DFT results

Boltzmann equation in r2SCAN run on GaAl₂N₃ (Cmc2₁, #36) finished: r2SCAN BTE coherent share of κ_lat at 300 K = 0.18 %, highest-to-lowest directional ratio of lattice thermal conductivity κl at 300 K obtained by solving the BTE with r2SCAN force constants = 1.16, lowest principal lattice thermal conductivity at 300 K from the phonon Boltzmann equation with r2SCAN force constants = 101.74 W/(m·K), mean ratio of phonon line width to phonon frequency at 300 K (DFT-BTE, r2SCAN) = 0.28 %, lattice thermal conductivity (κxx + κyy + κzz)/3 at 300 K in r2SCAN = 108.87 W/(m·K)
Boltzmann equation in r2SCAN+rVV10 run on Ba₃NbAs₃O (Pnma, #62) finished: r2SCAN BTE coherent share of κ_lat at 300 K = 6.58 %, highest-to-lowest directional ratio of lattice thermal conductivity κl at 300 K obtained by solving the BTE with r2SCAN force constants = 2.06, lowest principal lattice thermal conductivity at 300 K from the phonon Boltzmann equation with r2SCAN force constants = 1.36 W/(m·K), mean ratio of phonon line width to phonon frequency at 300 K (DFT-BTE, r2SCAN) = 1.34 %, Tr(κL)/3 at 300 K from DFT (r2SCAN) and the Boltzmann transport equation = 2.11 W/(m·K)
Boltzmann equation in r2SCAN run on K₃AlTe₃ (P2₁/c, #14) finished: r2SCAN BTE coherent share of κ_lat at 300 K = 28.59 %, highest-to-lowest directional ratio of lattice thermal conductivity κl at 300 K obtained by solving the BTE with r2SCAN force constants = 1.26, lowest principal lattice thermal conductivity at 300 K from the phonon Boltzmann equation with r2SCAN force constants = 0.35 W/(m·K), mean ratio of phonon line width to phonon frequency at 300 K (DFT-BTE, r2SCAN) = 4.82 %, lattice thermal conductivity (κxx + κyy + κzz)/3 at 300 K in r2SCAN = 0.383 W/(m·K)
Boltzmann equation in r2SCAN run on Ba2ZnN2 (I4/mmm) finished: r2SCAN BTE coherent share of κ_lat at 300 K = 7.00 %, highest-to-lowest directional ratio of lattice thermal conductivity κl at 300 K obtained by solving the BTE with r2SCAN force constants = 1.23, lowest principal lattice thermal conductivity at 300 K from the phonon Boltzmann equation with r2SCAN force constants = 2.62 W/(m·K), mean ratio of phonon line width to phonon frequency at 300 K (DFT-BTE, r2SCAN) = 4.40 %, lattice thermal conductivity (κxx + κyy + κzz)/3 at 300 K in r2SCAN = 2.83 W/(m·K)
Boltzmann equation in r2SCAN+rVV10 run on Ga₂GeSe (I4̄2d, #122) finished: r2SCAN BTE coherent share of κ_lat at 300 K = 2.00 %, highest-to-lowest directional ratio of lattice thermal conductivity κl at 300 K obtained by solving the BTE with r2SCAN force constants = 1.05, lowest principal lattice thermal conductivity at 300 K from the phonon Boltzmann equation with r2SCAN force constants = 10.31 W/(m·K), mean ratio of phonon line width to phonon frequency at 300 K (DFT-BTE, r2SCAN) = 1.10 %, average lattice thermal conductivity at 300 K (r2SCAN+rVV10) = 10.65 W/(m·K)
Boltzmann equation in r2SCAN+rVV10 run on MgZnTeSe (R3m, #160) finished: r2SCAN BTE coherent share of κ_lat at 300 K = 0.50 %, highest-to-lowest directional ratio of lattice thermal conductivity κl at 300 K obtained by solving the BTE with r2SCAN force constants = 1.36, lowest principal lattice thermal conductivity at 300 K from the phonon Boltzmann equation with r2SCAN force constants = 11.02 W/(m·K), mean ratio of phonon line width to phonon frequency at 300 K (DFT-BTE, r2SCAN) = 0.86 %, Tr(κL)/3 at 300 K from DFT (r2SCAN) and the Boltzmann transport equation = 13.65 W/(m·K), r²SCAN+rVV10 κl,avg at T = 300 K and grain size d = 20 nm = 3.21 W/(m·K)
Boltzmann equation in r2SCAN run on Ca₂ZnTe₂S (Cmc2₁, #36) finished: r2SCAN BTE coherent share of κ_lat at 300 K = 4.59 %, lattice thermal conductivity anisotropy κ_max/κ_min at 300 K (r2SCAN) = 1.73, mode-averaged phonon linewidth normalized by frequency at 300 K with the r2SCAN meta-GGA = 2.4 %
Boltzmann equation in r2SCAN+rVV10 run on CuIn₅Te₈ (C2, #5) finished: r2SCAN BTE coherent share of κ_lat at 300 K = 2.49 %, κL,max/κL,min (r2SCAN+vdW, 300 K) = 1.04, lattice thermal conductivity along the least conductive direction at 300 K (dispersion-corrected r2SCAN) = 2.76 W/(m·K), mean relative phonon linewidth at 300 K (dispersion-corrected r2SCAN) = 1.4 %, Tr(κL)/3 at 300 K from DFT (r2SCAN) and the Boltzmann transport equation = 2.82 W/(m·K)
Boltzmann equation in r2SCAN run on GaSiO3 (P-31m) finished: r2SCAN BTE coherent share of κ_lat at 300 K = 1.00 %, highest-to-lowest directional ratio of lattice thermal conductivity κl at 300 K obtained by solving the BTE with r2SCAN force constants = 1.66, lowest principal lattice thermal conductivity at 300 K from the phonon Boltzmann equation with r2SCAN force constants = 29.91 W/(m·K), mode-averaged phonon linewidth normalized by frequency at 300 K with the r2SCAN meta-GGA = 0.7 %, lattice thermal conductivity (κxx + κyy + κzz)/3 at 300 K in r2SCAN = 43.07 W/(m·K)
Boltzmann equation in r2SCAN+rVV10 run on Al₂SbAs (I4̄2d, #122) finished: r2SCAN BTE coherent share of κ_lat at 300 K = 1.00 %, highest-to-lowest directional ratio of lattice thermal conductivity κl at 300 K obtained by solving the BTE with r2SCAN force constants = 1.08, lowest principal lattice thermal conductivity at 300 K from the phonon Boltzmann equation with r2SCAN force constants = 39.49 W/(m·K), mean ratio of phonon line width to phonon frequency at 300 K (DFT-BTE, r2SCAN) = 0.20 %, average lattice thermal conductivity at 300 K (r2SCAN+rVV10) = 41.64 W/(m·K)
Boltzmann equation in r2SCAN run on Rb₂NiF₆ (rubidium hexafluoronickelate(IV)) (Fm3̄m, #225) finished: r2SCAN BTE coherent share of κ_lat at 300 K = 11.16 %, highest-to-lowest directional ratio of lattice thermal conductivity κl at 300 K obtained by solving the BTE with r2SCAN force constants = 1.00, lowest principal lattice thermal conductivity at 300 K from the phonon Boltzmann equation with r2SCAN force constants = 1.40 W/(m·K), mode-averaged phonon linewidth normalized by frequency at 300 K with the r2SCAN meta-GGA = 6.1 %, lattice thermal conductivity (κxx + κyy + κzz)/3 at 300 K in r2SCAN = 1.4 W/(m·K)
Boltzmann equation in r2SCAN run on cassiterite (stannic oxide) finished: r2SCAN BTE coherent share of κ_lat at 300 K = 0.33 %, lattice thermal conductivity anisotropy κ_max/κ_min at 300 K (r2SCAN) = 1.53, lowest directional κL at 300 K (r2SCAN) = 39.24 W/(m·K), mode-averaged phonon linewidth normalized by frequency at 300 K with the r2SCAN meta-GGA = 0.7 %, Tr(κL)/3 at 300 K from DFT (r2SCAN) and the Boltzmann transport equation = 46.12 W/(m·K) [experimental value: thermal conductivity = 0.311 W/(cm K) (ceramic, 315 K, 98 wt% SnO2, bulk density 6.5 g/cm3)]
Boltzmann equation in r2SCAN+rVV10 run on HfZrS₆ (Pm, #6) finished: r2SCAN BTE coherent share of κ_lat at 300 K = 0.99 %, κL,max/κL,min (r2SCAN+vdW, 300 K) = 12.8, lowest principal lattice thermal conductivity at 300 K from the phonon Boltzmann equation with r2SCAN force constants = 1.68 W/(m·K), mean relative phonon linewidth at 300 K (dispersion-corrected r2SCAN) = 1.2 %, Tr(κL)/3 at 300 K from DFT (r2SCAN) and the Boltzmann transport equation = 11.21 W/(m·K)
Boltzmann equation in r2SCAN+rVV10 run on LaOI (lanthanum oxide iodide) (P4/nmm, #129) finished: r2SCAN BTE coherent share of κ_lat at 300 K = 1.06 %, highest-to-lowest directional ratio of lattice thermal conductivity κl at 300 K obtained by solving the BTE with r2SCAN force constants = 7.40, lowest principal lattice thermal conductivity at 300 K from the phonon Boltzmann equation with r2SCAN force constants = 1.14 W/(m·K), mean ratio of phonon line width to phonon frequency at 300 K (DFT-BTE, r2SCAN) = 1.55 %, average lattice thermal conductivity at 300 K (r2SCAN+rVV10) = 6.02 W/(m·K)
Boltzmann equation in r2SCAN run on SrZrP2 (R-3m) finished: r2SCAN BTE coherent share of κ_lat at 300 K = 1.00 %, mean ratio of phonon line width to phonon frequency at 300 K (DFT-BTE, r2SCAN) = 0.93 %
Boltzmann equation in r2SCAN run on kyawthuite (BiSbO4) (C2/c) finished: r2SCAN BTE coherent share of κ_lat at 300 K = 3.48 %, highest-to-lowest directional ratio of lattice thermal conductivity κl at 300 K obtained by solving the BTE with r2SCAN force constants = 1.76, lowest directional κL at 300 K (r2SCAN) = 6.05 W/(m·K), mean ratio of phonon line width to phonon frequency at 300 K (DFT-BTE, r2SCAN) = 1.43 %, Tr(κL)/3 at 300 K from DFT (r2SCAN) and the Boltzmann transport equation = 7.80 W/(m·K)
Boltzmann equation in r2SCAN+rVV10 run on MgZnS₂ (P4̄m2, #115) finished: r2SCAN BTE coherent share of κ_lat at 300 K = 1.00 %, highest-to-lowest directional ratio of lattice thermal conductivity κl at 300 K obtained by solving the BTE with r2SCAN force constants = 1.24, lowest principal lattice thermal conductivity at 300 K from the phonon Boltzmann equation with r2SCAN force constants = 15.45 W/(m·K), mean ratio of phonon line width to phonon frequency at 300 K (DFT-BTE, r2SCAN) = 1.00 %, average lattice thermal conductivity at 300 K (r2SCAN+rVV10) = 17.9 W/(m·K)
Boltzmann equation in r2SCAN+rVV10 run on Ho3GaTe2 (Immm) finished: r2SCAN BTE coherent share of κ_lat at 300 K = 1.43 %, mean relative phonon linewidth at 300 K (dispersion-corrected r2SCAN) = 0.7 %
Boltzmann equation in r2SCAN run on Ba2ZnTeO6 (Fm-3m) finished: r2SCAN BTE coherent share of κ_lat at 300 K = 6.24 %, highest-to-lowest directional ratio of lattice thermal conductivity κl at 300 K obtained by solving the BTE with r2SCAN force constants = 1.00, lowest principal lattice thermal conductivity at 300 K from the phonon Boltzmann equation with r2SCAN force constants = 4.45 W/(m·K), mean ratio of phonon line width to phonon frequency at 300 K (DFT-BTE, r2SCAN) = 2.21 %, lattice thermal conductivity (κxx + κyy + κzz)/3 at 300 K in r2SCAN = 4.45 W/(m·K)
Boltzmann equation in r2SCAN run on K₂ZnS₂ (Ibam, #72) finished: r2SCAN BTE coherent share of κ_lat at 300 K = 9.70 %, highest-to-lowest directional ratio of lattice thermal conductivity κl at 300 K obtained by solving the BTE with r2SCAN force constants = 1.94, lowest directional κL at 300 K (r2SCAN) = 1.21 W/(m·K), mean ratio of phonon line width to phonon frequency at 300 K (DFT-BTE, r2SCAN) = 3.28 %, Tr(κL)/3 at 300 K from DFT (r2SCAN) and the Boltzmann transport equation = 1.71 W/(m·K)
Boltzmann equation in r2SCAN+rVV10 run on Ca₂AsI (R3̄m, #166) finished: r2SCAN BTE coherent share of κ_lat at 300 K = 2.92 %, highest-to-lowest directional ratio of lattice thermal conductivity κl at 300 K obtained by solving the BTE with r2SCAN force constants = 1.79, lowest principal lattice thermal conductivity at 300 K from the phonon Boltzmann equation with r2SCAN force constants = 1.61 W/(m·K), mean ratio of phonon line width to phonon frequency at 300 K (DFT-BTE, r2SCAN) = 1.99 %, average lattice thermal conductivity at 300 K (r2SCAN+rVV10) = 2.5 W/(m·K)
Boltzmann equation in r2SCAN run on wurtzite zinc telluride (P6₃mc, #186) finished: r2SCAN BTE coherent share of κ_lat at 300 K = 0.27 %, highest-to-lowest directional ratio of lattice thermal conductivity κl at 300 K obtained by solving the BTE with r2SCAN force constants = 1.03, lowest principal lattice thermal conductivity at 300 K from the phonon Boltzmann equation with r2SCAN force constants = 15.68 W/(m·K), mean ratio of phonon line width to phonon frequency at 300 K (DFT-BTE, r2SCAN) = 0.96 %, lattice thermal conductivity (κxx + κyy + κzz)/3 at 300 K in r2SCAN = 15.8 W/(m·K) [experimental value: ZnTe (F-43m): thermal conductivity = 18 W/(m K) (300 K)]
Boltzmann equation in r2SCAN+rVV10 run on Al₂BiAs (I4̄2d, #122) finished: r2SCAN BTE coherent share of κ_lat at 300 K = 0.51 %, highest-to-lowest directional ratio of lattice thermal conductivity κl at 300 K obtained by solving the BTE with r2SCAN force constants = 1.18, lowest principal lattice thermal conductivity at 300 K from the phonon Boltzmann equation with r2SCAN force constants = 17.19 W/(m·K), mean ratio of phonon line width to phonon frequency at 300 K (DFT-BTE, r2SCAN) = 0.35 %, average lattice thermal conductivity at 300 K (r2SCAN+rVV10) = 19.26 W/(m·K)
Boltzmann equation in r2SCAN run on wurtzite aluminium nitride finished: r2SCAN BTE coherent share of κ_lat at 300 K = 0.00 %, highest-to-lowest directional ratio of lattice thermal conductivity κl at 300 K obtained by solving the BTE with r2SCAN force constants = 1.11, lowest principal lattice thermal conductivity at 300 K from the phonon Boltzmann equation with r2SCAN force constants = 308.54 W/(m·K), mean ratio of phonon line width to phonon frequency at 300 K (DFT-BTE, r2SCAN) = 0.20 %, lattice thermal conductivity (κxx + κyy + κzz)/3 at 300 K in r2SCAN = 330.6 W/(m·K) [experimental value: thermal conductivity = 2.85 W/(cm K) (2H)]